[HSE06] RbGeCl3 (R3m): computed band-gap energy = 2.04 eV; vs experimental value: RbGeCl3 (P21/m): optical gap = 3.9 eV (powder, UV-visible absorption edge)